Simulation summary

* β1-K2ThF6, substitutional oxygen on the fluorine site (10-fold site), 16.7% O-doped: TASK net μ_spin per cell 1 Bohr magnetons, maximum site-projected spin moment 0.790 Bohr magnetons
* Nb4GeSe8 (space group P-1, no. 2), neutral selenium vacancy (site 1 of 4), 26-atom host supercell, chemical potentials taken from the elemental phases: SevenNet-l3i5 (machine-learned potential) (remark: doubtful: it includes the strain energy of another functional's geometry) defect formation energy 2.99 eV
* NiPS (space group Pca21), (100) surface, 10.9 Å film: r²SCAN surface energy γ 0.47 J m⁻²
* UNi5 (space group F-43m), Pd substituting for Ni (16-fold site), 1 in 20: GGA-PBEsol (remark: doubtful) net μ_spin per cell 0.166 Bohr magnetons, maximum site-projected spin moment 0.113 Bohr magnetons
* In2S3 (space group Cmc2_1, no. 36): HSEsol calculated lowest direct bandgap 2.334 eV, hole conductivity effective mass (directional harmonic mean) 0.811 mₑ [observed: In2S3 (β, I41/amd): smallest direct gap = 2.03 eV (300 K, optical)]
* BaAg2SiSTe3 (space group P1, no. 1), substitutional oxygen on the sulfur site, 1 in every 4 substituted: HSE calculated widest gap in the density of states around EF 1.426 eV, calculated gap between the highest occupied and lowest unoccupied levels 1.426 eV
* Sr7Pd2Ag2 (space group Imm2, no. 44), neutral strontium vacancy (next to 3 Ag and 2 Pd), cell size N_atoms = 33: WC (remark: doubtful: a label or description may not fit the structure that was computed) density of states N(E) averaged over approximately EF ± 0.4 eV 0.536 states/eV per atom
* KNa2PO3S (space group Cm, no. 8), neutral potassium vacancy, cell size N_atoms = 32: GGA-PBEsol net μ_spin per cell 1 Bohr magnetons, maximum site-projected spin moment 0.130 Bohr magnetons
* L21 Rh2CuSn, substitutional ruthenium on the rhodium site, 1 in every 16 substituted: HSE density of states N(E) averaged over approximately EF ± 0.4 eV 0.322 states/eV per atom
* double perovskite Sr2InReO6(010), 8.6-Å-thick slab: GGA-PBEsol vacuum work function 3.89 eV
* HfNb5B4 (space group P4/m, no. 83): PET-OMat-S (machine-learned potential) polycrystalline shear modulus in the Voigt-Reuss-Hill approximation 152.2 GPa, isotropic Young's modulus in the Voigt–Reuss–Hill (VRH) scheme 373.2 GPa, Γ-point frequency of the computational cell's topmost phonon branch 634.5 cm^-1, alloy formation enthalpy from the P4/mbm parent compounds Nb3B2 and Hf3B2 11.52 meV/atom, VRH Poisson's ratio 0.226, polycrystalline longitudinal sound velocity 7.029 km/s
* BaNi2P4 (space group I4/mmm, no. 139): HSE V/N 17.3 Å^3/atom
* Ti2Fe2RhPtAl2 (space group P-4m2, no. 115): HSE density of states N(E) averaged over approximately EF ± 0.4 eV 0.178 states/eV per atom, spin polarization near the Fermi level 90.51 %, maximum site-projected spin moment 1.464 Bohr magnetons
* Sc4CSe3 (space group I4/mmm, no. 139): BLYP calculated VBM–CBM gap 0.00 eV
* ScZrGa4 (space group F-43m), W substituting for Zr, 1 in 4: MS1 (remark: doubtful: it includes the strain energy of another functional's geometry) substitution energy 2.69 eV
* Ba4SbTe2Br (space group I4/mmm, no. 139): MACE-MPA-0 (machine-learned potential) elastic tensor component C44 10.21 GPa, VRH Poisson's ratio 0.245, polycrystalline longitudinal sound velocity 3.110 km/s, speed of sound (shear waves, polycrystal) 1.808 km/s, θD from the mean sound velocity 169.4 K
* LaScNi10 (space group Pmmm, no. 47), neutral nickel vacancy (site 2 of 5), 24-atom host supercell, chemical potentials taken from the elemental phases: HSE (remark: doubtful: it includes the strain energy of another functional's geometry) defect formation energy 1.41 eV
* MnRhCoGe (space group F-43m), Pt substituting for Rh, 1 in 8: LDA (remark: doubtful: it includes the strain energy of another functional's geometry) substitution energy 0.54 eV
* PtPd5 (space group C2/m, no. 12): r²SCAN+SOC density of states N(E) averaged over approximately EF ± 0.4 eV 1.596 states/eV per atom
* Ba5Al6 (space group P-6m2, no. 187), neutral barium interstitial, cell size N_atoms = 33: LDA density of states N(E) averaged over approximately EF ± 0.4 eV 0.649 states/eV per atom
* PdAu4In (space group P-1, no. 2): GGA-PBEsol calculated VBM–CBM gap 0.00 eV
* Y3Pd2Ga (space group P4/mmm), La substituting for Y (8-fold site), 1 in 12: r²SCAN+SOC density of states N(E) averaged over approximately EF ± 0.4 eV 0.565 states/eV per atom
* YSc2In2N5 (space group I4/mmm, no. 139): vdW-DF3-opt2 CBM effective mass 0.34 mₑ
* Ti5MoZn4 (space group P4/mmm), (110) surface, 8.9 Å film: r²SCAN surface energy γ 2.06 J m⁻²
* ordered Sc0.4In0.2Ga0.4N (space group R-3m, no. 166), neutral scandium vacancy, cell size N_atoms = 40: r²SCAN average nearest-neighbor outward relaxation at the defect site 0.110 Å, max. displacement of host atoms 0.122 Å
* Fe3Co3Pt2Ni2 (space group P4mm, no. 99): EAM (force field) (remark: doubtful: it relaxed to a cell whose proportions differ from the given one's by over 8%; without LO-TO splitting) highest-frequency Γ mode without LO–TO splitting 290 cm^-1
* CaLa4Au5, (110) film, film thickness ~10 Å, {110}-oriented with respect to the parent cubic axes, Sr in place of the outermost Ca: GGA-PBEsol vacuum work function 2.78 eV
* ordered In0.8Ga0.2As0.2Sb0.8 (space group R3m, no. 160): HSE calculated VBM–CBM gap 0.00 eV
* ScZrSi (space group P4/nmm), (100) surface, 12.0 Å film: WC density of states N(E) averaged over approximately EF ± 0.2 eV 0.973 states/eV per atom
* orthorhombic CsO4I: GGA-PBEsol V/N 21.1 Å^3/atom [observed: volume = 21.20 Å³/atom (diffraction)]
* PtPdTe2Se2 (space group Pc, no. 7), neutral palladium antisite on the tellurium site (next to 1 Pd, 2 Pt and 1 Se), cell size N_atoms = 24: HSE calculated gap between the highest occupied and lowest unoccupied levels 0.000 eV
* GaSe, substitutional sulfur on the selenium site in a sheet, 1 in every 18 substituted: PBE0@PBE ionization energy 6.53 eV